DFT results

PET-MAD-S 1.6 (machine-learned potential) run on BaMg2O3 in Immm finished: volume = 13.2 Å³ per atom
DFT (PBEsol) run on BaCaBiF in No. 129 finished: volume = 29.5 Å³ per atom
r2SCAN meta-GGA run on Sn2SiGeO8 in I-4m2 finished: volume = 11.0 Å³ per atom
DFT (PBEsol) run on Ir₄In₄AlB in No. 12 finished: volume = 16.6 Å³ per atom
HSE06 hybrid DFT run on AlGeSb in R-3m finished: volume = 27.6 Å³ per atom
r2SCAN+rVV10 run on MoPd₃ in No. 166 finished: volume = 14.8 Å³ per atom
HISS+SOC run on ordered In₀.₅Al₀.₅Sb in No. 115 finished: volume = 31.6 Å³ per atom
PET-MAD-S 1.6 (machine-learned potential) run on 15R-ZnS finished: volume = 19.6 Å³ per atom [experiment: volume 19.85 Å³/atom (15-layer polytype, diffraction)]